| Formula | Space group | Case | experiment | Method | Volume [Å³ per atom] |
|---|---|---|---|---|---|
| KCdSbCl6 | P312 | - | - | PET-OMAD-S (machine-learned potential) | 30 |
| C2GaSnV4 | P-6m2 | - | - | HSE06 hybrid DFT | 12 |
| Mo2Ni6Ru3W | C2/m | -2.4% (001) biaxial strain | - | HISS | 12 |
| Ba2SiZn | R3m | - | - | HSE06 hybrid DFT | 38 |
| PS3Tl | Immm | - | volume = 24.65 Å³/atom (diffraction) | r2SCAN meta-GGA | 26 |
| Sc2ZrCo3 | P4/mmm | - | - | MACE-MPA-0 (machine-learned potential) | 16 |
| Ag3AsSe4 | P-43m | -2.4% (111) biaxial strain | - | HISS | 26 |
| Al2MgSe4 | P-42m | - | - | r2SCAN meta-GGA | 25 |
| NaRhS2 | R-3m | - | - | PET-MAD-S 1.6 (machine-learned potential) | 18 |
| 2H-CSi | P63mc | +1.5% (11-20) biaxial strain | unstrained CSi (P63mc): volume = 10.34 Å³/atom (diffraction) | GFN1-xTB (tight binding) | 12 |
| K2Li2O4Th | C2/m | -2.25% (001) biaxial strain | - | DFT (PBEsol) | 15 |
| GePb4Sn3 | Amm2 | -2.4% (010) biaxial strain | - | HSE06 hybrid DFT | 36 |
| GeNi2Si | Pmn21 | - | - | PET-OMat-S (machine-learned potential) | 13 |
| N2O | Pnma | - | - | PBEsol+D3(BJ) | 16 |
| AgInMg2Se4 | I-42m | at 3 gigapascals | - | DFT (PBEsol) | 25 |
| θ-Ni2Si | P63/mmc | - | volume = 10.51 Å³/atom (diffraction) | AM05 | 11 |
| CuRhScZr | F-43m | +2.25% (001) biaxial strain | - | HSE06 hybrid DFT | 18 |
| Cd3S4SeZn2 | R3m | - | - | r2SCAN meta-GGA | 24 |
| Co4MnY | F-43m | - | - | DFT (PBEsol) | 13 |
| In2Ta | P4/mmm | - | - | r2SCAN meta-GGA | 21 |
| AsAuKRb | P21/m | - | - | r2SCAN meta-GGA | 31 |
| Ag5Hf6Zn | Cmm2 | - | - | DFT (PBEsol) | 19 |
| O1-NiO2 | P-3m1 | +1.5% axial strain in the [1-100] direction | - | DFT-LDA | 9 |
| Al6HfOs3Ti2 | Imm2 | - | - | PET-OMat-S (machine-learned potential) | 15 |
| GeSn | P-6m2 | -0.75% axial strain in the [0001] direction | - | DFT (PBEsol) | 28 |
| 4H-CGe | P63mc | - | - | r2SCAN meta-GGA | 12 |
| Ba6HfO8 | Fm-3m | at 2 GPa | - | r2SCAN meta-GGA | 20 |
| Ta4W2Mo3 | P-3m1 | - | - | DFT-LDA | 16 |
| InN2Sc | C2/m | - | - | DFT (PBEsol) | 12 |
| CdMgSb4Sn2 | I-4 | - | - | HSE06 hybrid DFT | 35 |
| GeLi2Se4Sn | Cm | - | - | BEEF-vdW | 26 |
| SrRu2O6 | P-31m | - | - | DFT (PBEsol) | 13 |